Simulation summary

Task: estimate the PBEsol result for hafnium tin carbide MAX phase.
Answer: shear modulus μ 93 GPa and Young's modulus 231 GPa
In experiments on it, the Young's modulus is 237 GPa (211 MAX phase).

Task: estimate the r2SCAN result for C14 FeBe2 (space group P63/mmc).
Answer: shear modulus μ 158 GPa and Young's modulus 353 GPa

Q: What does r2SCAN+rVV10 give for a (101̄1) slab of LiBaP (space group P6₃/mmc, no. 194)?
A: The surface energy σ is 0.7 J/m2.

Q: What does r2SCAN+rVV10 give for a (201̄) slab of Bi₂Te₃ (bismuth telluride) (space group C2/m, no. 12)?
A: The VBM depth below vacuum is 4.8 eV.
Measurements on Bi2Te3 (R-3m) find an ionisation energy of 5.3 eV (photoemission threshold).

Task: estimate the r2SCAN+rVV10 result for Ag₂PbHgSe₃S (space group Cm, no. 8).
Answer: atomic volume 27 Å³/atom

Task: estimate the r2SCAN result for TlAlSiO₄ (space group P2₁/c, no. 14).
Answer: atomic volume 15 Å³/atom
As measured, it has a volume of 15.04 Å³/atom (diffraction).

Task: estimate the r2SCAN+rVV10 result for Cu₂InBSe₄ (space group I4̄2m, no. 121).
Answer: E_f -0.3 eV per atom

Task: estimate the HSE06 result for Gd4PdO7 (space group P-1).
Answer: calculated band gap 2.9 eV

Task: estimate the r2SCAN result for CuV₅O₁₂ (space group C2/m, no. 12).
Answer: mass per unit volume 4.64 g/cc, energy relative to competing phases 41 meV/atom and cohesive energy 5.75 eV per atom

Task: estimate the r2SCAN result for a (101̄4) slab of LiGdS₂ (space group R3̄m, no. 166).
Answer: surface energy σ 0.5 J/m2

Q: What does G0W0 with the Bethe-Salpeter equation (from r2SCAN) give for CaIrO3-type magnesium metagermanate?
A: The calculated G0W0+BSE optical gap is 5.24 eV, the energy of the lowest-lying direct excitonic state at the G₀W₀+BSE level is 5.27 eV and the calculated exciton binding energy included in the optical gap is 0.33 eV.
In experiments on MgGeO3 (Pbca), the optical gap is 5.68 eV (polycrystal, 295 K, diffuse reflectance).

Task: estimate the r2SCAN+rVV10 result for Y2TeS2 (space group Immm).
Answer: atomic volume 30 Å³/atom

Q: What does r2SCAN give for johachidolite (CaAlB₃O₇)?
A: The static relative permittivity is 11.

Task: estimate the HSE06 result for LiBaSb (space group P4/nmm, no. 129).
Answer: calculated band gap 0.8 eV

Task: estimate the r2SCAN+D4 result for a (110) slab of Y₃ZnC₃ (space group P4/mmm, no. 123).
Answer: electron work function 3.7 eV

Task: estimate the RPBE result for a (130) slab of ZnNiPt₂O₆ (space group Cmmm, no. 65).
Answer: E_ad of O using RPBE 2.139 eV, OOH adsorption energy (RPBE) 3.38 eV and ΔE(*O) − ΔE(*OOH) (GGA-RPBE) -1.24 eV

Task: estimate the PBEsol result for K3Ta(O2)4 (space group I-42m).
Answer: mass per unit volume 3.94 g/cc and energy relative to competing phases 120 meV/atom

Q: What does r2SCAN+rVV10 give for the (001) surface of ZrSn2F8 (space group P-1)?
A: The surface energy σ is 0.1 J/m2.

Q: What does r2SCAN+rVV10 give for Li₂CdSnSe₄ (space group I4̄2m, no. 121) (remark: with most of the surface rearranged)?
A: The equilibrium crystal shape (ECS) elongation is 1, the flatness of the crystal's equilibrium form is 1.202, the area fraction of the dominant facet family in the Wulff shape is 30 %, the surface energy weighted by Wulff facet area fractions is 0.59 J/m2, the E_f of a 5 nm nanoparticle is -0.792 eV per atom and the Wulff shape sphericity Ψ is 0.95.

Task: estimate the r2SCAN+rVV10 result for Hf2N (space group P42/mnm).
Answer: equilibrium crystal shape (ECS) elongation 1.05, flatness of the crystal's equilibrium form 1, area fraction of the dominant facet family in the Wulff shape 46.9 %, surface energy weighted by Wulff facet area fractions 2.50 J/m2, E_f of a 5 nm nanoparticle -1.104 eV per atom and Wulff shape sphericity Ψ 0.95

Task: estimate the r2SCAN result for a (111) slab of C54 titanium disilicide (remark: on (111), C next to Si, H to Si and Ti).
Answer: r²SCAN co-adsorption energy of adjacent CH₄ fragments 0.21 eV

Q: What does r2SCAN give for a (112̄1) slab of LuRu₃B₂ (space group P6/mmm, no. 191)?
A: The electron work function is 4.3 eV.

Q: What does r2SCAN give for CsCl-type nickel monoaluminide?
A: The atomic volume is 12 Å³/atom.
When it is measured, the volume is 11.96 Å³/atom (diffraction).

Q: What does DD-RSH-CAM with spin-orbit coupling give for MgIn2S4 (space group Imma)?
A: The calculated E_g^dir − E_g (DD-RSH-CAM) is 0.00 eV.